{"formula": "RbNiSe2", "sg": "I-4m2", "xc": "HSE06", "remark": "without LO-TO splitting", "highest-frequency Γ mode without LO–TO splitting [1/cm]": 296}
{"formula": "zinc-blende GaSb", "sg": "F-43m", "xc": "TPSSh", "computed minimum direct energy gap [eV]": 0.689, "experiment": "band gap 0.68 eV (sphalerite, 298 K)"}
{"formula": "A15 Cr3Si", "xc": "LDA", "volume [Å3/atom]": 10.9, "experiment": "volume 11.81 Å³/atom (diffraction)"}
{"formula": "PtPbSeTe", "sg": "Pmn21", "xc": "r2SCAN+rVV10", "volume [Å3/atom]": 25.4}
{"formula": "LiTlS", "sg": "P3m1", "xc": "N12", "reciprocal of the direction-averaged inverse hole effective mass [m_0]": 0.448, "arithmetic mean of the Voigt and Reuss shear moduli [GPa]": 7.08, "aggregate Young's modulus Y (VRH) [GPa]": 18.21, "single-crystal elastic constant C11 [GPa]": 42.90, "single-crystal elastic constant C12 [GPa]": 16.21}
{"formula": "Fe3InAl2", "sg": "P4/mmm", "xc": "PBEsol", "single-crystal elastic constant C13 [GPa]": 84.55, "single-crystal elastic constant C33 [GPa]": 141.2, "single-crystal elastic constant C44 [GPa]": 99.56, "maximum atom-resolved spin moment [μ_B]": 2.013, "polycrystalline Poisson's ratio ν (Hill average)": 0.254, "longitudinal sound velocity v_l (polycrystalline) [km s⁻¹]": 5.473}
{"formula": "HgGa2S2Se2", "sg": "C2", "xc": "r2SCAN", "remark": "doubtful: two programs disagree under PBEsol", "distance from gallium to the closest atom in its first coordination shell [Å]": 2.290}
{"formula": "B2PAs", "sg": "P-4m2", "case": "at 8 GPa", "xc": "GFN1-xTB (tight binding)", "volume [Å3/atom]": 12.0}
{"formula": "1T-HfS2", "sg": "P-3m1", "case": "uniaxial [11-20] strain of -3%", "xc": "GW (G0W0@LDA)", "computed energy gap [eV]": 1.79, "experiment": "unstrained HfS2 (P-3m1): band gap 1.96 eV"}
{"formula": "NaCdSb", "sg": "P4/nmm", "xc": "PBEsol", "lowest Γ-point phonon frequency excluding acoustic modes (imaginary reported as negative) [1/cm]": 24.56}
{"formula": "Sr4GeSeI2", "sg": "P2/m", "xc": "HSE06", "ΔH_f [eV atom⁻¹]": -1.54}
{"formula": "Hf4ZnCu", "sg": "P4/mmm", "xc": "r2SCAN", "c-axis resistivity–mean free path product [10⁻¹⁶ Ω m²]": 31.47}